MnCo3 in P63/mmc / WC / density of states within about 0.2 eV of the Fermi energy: 1.676 states/eV per atom / spin polarization near the Fermi level: -28.17 % / largest atomic spin magnetic moment: 2.838 μ_B [lab value: Co0.75Mn0.25 (alloy, Fm-3m): ordered moment 0.6 μB (for Co, average moment)]
Ti5Mo4Ir in P4/mmm, no. 123 / r2SCAN+rVV10 / density of states within about 0.2 eV of the Fermi energy: 1.251 states/eV per atom
ZrVCu2Ga4 in P4mm, no. 99, ε_[100] = -1.5%, uniaxial / GGA-PBEsol / density of states within about 0.2 eV of the Fermi energy: 0.537 states/eV per atom / strain energy per atom: 1.514 meV per atom / axial stress under uniaxial loading (tensile positive): -2.229 GPa
Co2Al2Si in P-3m1, no. 164 / GGA-PBEsol / density of states within about 0.2 eV of the Fermi energy: 0.610 states/eV per atom / G_VRH: 100.3 GPa / VRH-averaged elastic modulus E: 252.0 GPa / C11: 302.5 GPa / C12: 136.7 GPa / C13: 91.08 GPa